Within r2SCAN, hexagonal indium nitride is found to have a formation enthalpy of -0.1 eV atom⁻¹. As measured, it has a formation enthalpy of -4.2 kcal/mol (298 K).
CoAg6Sn [P31m] was studied in r2SCAN, where its ρ equals 9.84 g cm⁻³, its energy relative to competing phases equals 43 meV atom⁻¹, its E_coh equals 3.11 eV atom⁻¹ and its DOS at EF equals 0.32 per eV per atom.
BaTiS₃ (barium titanium sulfide) [P2₁/c, monoclinic] was studied in r²SCANh, where its atomic volume equals 24 Å^3/atom. As measured, BaTiS3 (P63/mmc) has a volume of 22.92 Å³/atom (diffraction).
A (1 1 0)-oriented surface of W₂Fe₆C [Pmmm, orthorhombic] was studied in r2SCAN, where its work function Φ equals 4.9 eV.
Within r2SCAN, YSi₂N₃ [Cmcm, orthorhombic] is found to have a formation enthalpy of -1.2 eV atom⁻¹.
A (101̄2)-oriented surface of HfN (hafnium nitride) [P6₃/mmc, hexagonal] was studied in r2SCAN, where its work function Φ equals 3.6 eV. As measured, HfN (Fm-3m) has a work function of 3.7 eV.
NaCo₂S₄ [P2/m, monoclinic] was studied in r2SCAN, where its formation enthalpy equals -0.6 eV atom⁻¹.
Within r2SCAN, ordered K₀.₅Na₀.₅Ba₀.₇₅Sr₀.₂₅Ir₃Ge₃ [P4mm, tetragonal] is found to have a calculated Eg of 0.0 eV.
Ba2Hf7O16 [R-3] was studied in r2SCAN, where its formation enthalpy equals -3.7 eV atom⁻¹.
Within r2SCAN, BaCuGaP2 [I-4m2] is found to have a formation enthalpy of -0.7 eV atom⁻¹.
SrSi₈ [R3̄m, rhombohedral] was studied in r2SCAN, where its formation enthalpy equals -0.1 eV atom⁻¹.
FePO₄ (iron phosphate) [C2, monoclinic] was studied in r²SCAN+U, where its calculated min. direct gap equals 3.05 eV.
Ru8Si7As [Pm-3m] was studied in r2SCAN, where its formation enthalpy equals -0.5 eV atom⁻¹.
Co₂Pd₅GaS₂ [I4/mmm, tetragonal] (double counting: fixed, bands: pbesol, kelvin: 600) was studied in PBEsol+DMFT at 600 K with a fixed double counting, paramagnetic, where its energy gap from paramagnetic DMFT equals 0.0 eV, its DMFT mass enhancement equals 1.60, its Sommerfeld coefficient γ per formula unit from DMFT equals 38.1 mJ/(mol K²), its maximum persistent local magnetic moment along one axis in the paramagnetic state (DMFT) equals 0.54 Bohr magnetons and its largest instantaneous local magnetic moment along one axis from DMFT equals 1.54 Bohr magnetons.
Within r2SCAN, SrAlSbO₄ [P2₁/c, monoclinic] is found to have a ρ of 4.08 g cm⁻³, an energy relative to competing phases of 148 meV atom⁻¹ and an E_coh of 5.28 eV atom⁻¹.
Within optB86b-vdW, CuGeSbS₄ [R3c, rhombohedral] is found to have a calculated min. direct gap of 1.22 eV.
Pd₂TiTl [Fm3̄m, cubic] was studied in r2SCAN, where its atomic volume equals 17 Å^3/atom.
A (0 0 1)-oriented surface of MnFe₆Si [Cmmm, orthorhombic] was studied in r2SCAN, where its surface energy σ equals 2.5 J m-2.
MgZnTe2 [I-42d] (light: 450, lifetime: 1, gap: HSE06, bands: semilocal) was studied in HSE06, with r²SCAN's spin-orbit correction, where its calculated absorber band gap in the cell equals 2.47 eV.
Fe₂Ga₂Ge₃ [I4/mmm, tetragonal] was studied in r2SCAN, where its atomic volume equals 16 Å^3/atom.
Within r²SCAN+rVV10, Ag₄(S₂O₇)(SO₄) [P1, triclinic] is found to have a formation enthalpy of -1.0 eV atom⁻¹.
Within r²SCAN+rVV10, chalcopyrite magnesium silicon arsenide is found to have a shear modulus G of 32 GPa and an elastic modulus of 82 GPa.
chalcopyrite-type NaPN₂ was studied in r2SCAN, where its formation enthalpy equals -0.8 eV atom⁻¹.
Sc₁₁TiCo₇B₁₆ [P6/mmm, hexagonal] was studied in r2SCAN, where its ρ equals 4.67 g cm⁻³, its energy relative to competing phases equals 90 meV atom⁻¹, its E_coh equals 5.81 eV atom⁻¹ and its DOS at EF equals 0.36 per eV per atom.
Rb₂GeF₆ (rubidium hexafluorogermanate) [I4̄2m, tetragonal] was studied in a fit to the RPA's screening (on r²SCAN's bands), where its inverse screening length equals 1.30 Å⁻¹.
Within PBEsol+DMFT at 600 K with no U on the anions and a fixed double counting, Cr2GaN [P63/mmc] (double counting: fixed, bands: pbesol, kelvin: 600) is found to have a relative DMFT spectral weight of the magnetic ions at the poorer gap edge (taken as 0 for no gap or a gap set by a wide band) of 0.00 %.
Co2TaAl [Fm-3m] was studied in r²SCAN+rVV10, where its ρ equals 10.50 g cm⁻³, its energy relative to competing phases equals -102 meV atom⁻¹, its E_coh equals 6.01 eV atom⁻¹ and its DOS at EF equals 0.19 per eV per atom.
Within PBEsol, a (202̄1)-oriented surface of TiCrGe [P6̄2m, hexagonal] is found to have a surface energy σ of 2.2 J m-2.
Within r2SCAN, CaMgPb [Pnma, orthorhombic] is found to have a formation enthalpy of -0.6 eV atom⁻¹.
ordered AgGa₀.₅Al₀.₅Te₂ [I4̄, tetragonal] was studied in r2SCAN, where its B0 equals 47 GPa.
Within r2SCAN, a (2 1 1)-oriented surface of TaO₂ (tantalum dioxide) [Fm3̄m, cubic] is found to have a surface energy σ of 0.6 J m-2.
Zn₂InO₄ [P1̄, triclinic] was studied in r²SCAN+rVV10, where its formation enthalpy equals -1.6 eV atom⁻¹.